## Al3Cu (I4/mmm, No. 139)
PET-OMat-S (machine-learned potential) results
volume per atom: 15.1 Å³/atom

## LiCuTi4S8 (F-43m, No. 216), +2% strain along [111], no Poisson relaxation
DFT-r2SCAN results
E_strain: 3.058 meV atom⁻¹
uniaxial stress σ (positive in tension): 2.668 GPa

## ordered Zr0.75Ti0.25N (R-3m, No. 166), ε_biax = -2% in the (0001) plane
PET-OMat-S (machine-learned potential) results
E_strain: 12.28 meV atom⁻¹
mean in-plane stress σ∥ (positive = tensile): -8.710 GPa

## Ga5Sb4Bi (I-4m2, No. 119)
DFT-PBE results
volume per atom: 30.7 Å³/atom

## ordered Si0.5Ge0.5 (P3m1, No. 156)
rVV10 results
direction-averaged hole mass mh (harmonic mean): 0.086 m_0

## rock-salt ZnTe (Fm-3m)
DFT-PBE results
incompressibility: 55 GPa
experiment: ZnTe (F-43m): bulk modulus = 51 GPa

## AgIn5Te8 (C2, No. 5)
PET-OMat-S+D3(BJ) (machine-learned potential) results
formation energy from the elements: -0.26 eV per atom
experiment: AgIn5Te8 (P-42m): formation enthalpy = -507 kJ/mol (at 298 K, by electromotive force measurements)

## SrPbRu2O6 (I-42m)
DFT-r2SCAN results
remark: doubtful: it includes the strain energy of another functional's geometry
formation energy from the elements: -1.62 eV per atom

## Sn5SSe5Te4 (P3m1), on the lattice of Pt5SSe5Te4
DFT-PBE results
calculated bandgap energy: 0.00 eV

## NiCu (Pm-3m)
MEAM (force field) results
relative energy E_rel vs. the CuPt-type polymorph: 140.7 meV atom⁻¹

## Al4Te2SeS (P3m1, No. 156)
PBE+D3(BJ) results
direction-averaged hole mass mh (harmonic mean): 0.387 m_0

## Sc2Nb2AuCu (Cm, No. 8)
PET-OMAD-S (machine-learned potential) results
remark: without LO-TO splitting
highest Γ-point phonon frequency: 254 1/cm

## TaMo2N3 (P-6m2, No. 187), uniaxial strain ε = +2% along [0001]
DFT-PBEsol results
mean lateral strain ε_lat: -0.507 %

## KYSn2O6 (Fm-3m, No. 225)
DFT-r2SCAN results
remark: doubtful
direction-averaged hole mass mh (harmonic mean): 1.040 m_0

## SnPbO2 (Cmc21, No. 36), P = 1 GPa
rev-vdW-DF2 results
calculated minimum direct energy gap: 1.657 eV

## Ta2VC3 (I4/mmm, No. 139)
optB88-vdW results
electronic DOS in a window of about ±0.2 eV centered on the Fermi energy: 0.420 states/eV per atom

## α-cristobalite GeO2
DFT-PBE results
volume per atom: 15.8 Å³/atom
experiment: GeO2 (P42/mnm): volume = 9.20 Å³/atom (diffraction)

## H3GaO3 (P21/c)
PBE+D3(BJ) results
volume per atom: 7.9 Å³/atom

## wurtzite AlN (P63mc, No. 186), uniaxial strain ε = -2.4% along [11-20]
DFT-PBEsol results
unit-cell edge length a: 3.112 Å
c-axis lattice parameter: 5.008 Å
theoretical density: 3.294 g/cm3
average distance from each atom to its closest neighbor: 1.879 Å
shortest N–X distance (X in the first shell): 1.879 Å
distance from nitrogen to the furthest atom in its first coordination sphere: 1.900 Å
experiment: unstrained AlN (P63mc): a = 3.111, c = 4.978 Å, density = 3.25 g/cm³ (ceramic)

## MnSi (P63/mmc, No. 194), B4-type starting model
DFT-PBEsol results
electronic DOS in a window of about ±0.2 eV centered on the Fermi energy: 0.958 states/eV per atom
average band velocity magnitude at EF: 3.018 10⁵ m/s
DOS spin polarization near EF: -15.27 %
maximum site-projected spin moment: 2.098 μ_B
E − E(P213): 860.0 meV atom⁻¹
experiment: MnSi (cubic B20, P213): ordered moment = 0.4 μB (for Mn, helimagnetic ordered state)

## K2NiF4-type Sr2RuO4, uniaxial strain ε = +2% along [100]
PET-OMat-S (machine-learned potential) results
E_strain: 2.664 meV atom⁻¹
uniaxial stress σ (positive in tension): 3.105 GPa

## In2GaAlP4 (P-4m2, No. 115), ε_biax = +0.5% in the (001) plane
DFT-r2SCAN results
volume per atom: 23.0 Å³/atom

## Pb2ZrTiO6 (P4/mmm, No. 123)
DFT-PBEsol results
direction-averaged hole mass mh (harmonic mean): 0.432 m_0

## BaSrHfTiO6 (Pmmm), +0.5% biaxial strain in the (001) plane
DFT-PBE results
distance from hafnium to the furthest atom in its first coordination sphere: 2.097 Å
strain along the (001) plane normal: -0.313 %